ScAlGaN3 in C2/c | GGA-PBE | density 5.093 g/cm3 | mean NN distance 2.083 Å | lattice parameter a 5.197 Å | b lattice parameter 9.259 Å | unit-cell parameter c 5.236 Å | ∠(a, c) of the conventional cell 108.1 °
MoSSe in P-6m2 | LDA | lowest ω_opt(Γ) (< 0 if imaginary) 32.37 1/cm
tetragonal SnTi2Ca3O9 in No. 123 | GGA-PBEsol | V/N 11.9 Å3/atom
trigonal GeSi2 in No. 164 | GW (G0W0 from PBEsol) | computed E_g^dir 1.705 eV
orthorhombic NbTaZrN3 in No. 44 | r²SCAN | V/N 11.2 Å3/atom
PtHg2 in P4/mmm, -3% uniaxial strain along [110] | WC (remark: doubtful) | average Fermi velocity 9.004 10⁵ m/s
SnGeO2, sheet | GGA-PBE (remark: doubtful) | minimum first-shell coordination distance d_min of Ge 1.930 Å
hexagonal Zn2MgO3 in No. 186 | GGA-PBE | computed E_g^dir 1.424 eV [experiment: Zn2MgO3 (alloy, P63mc): band gap = 3.99 eV (film, optical transmission)]
orthorhombic Sn2Rh3V2As in No. 55 | GGA-PBE | computed lowest unoccupied minus highest occupied band energy on the Brillouin-zone sampling grid (can exceed the band gap, 0 if smaller than 0.1 eV) 0.00 eV
GaInS2, sheet | GGA-PBEsol | computed E_g 2.04 eV
PbAl7 in R-3m | LDA | computed E_g 0.00 eV
rhombohedral CSi9 in No. 160 | GGA-PBE | E_form 0.19 eV atom⁻¹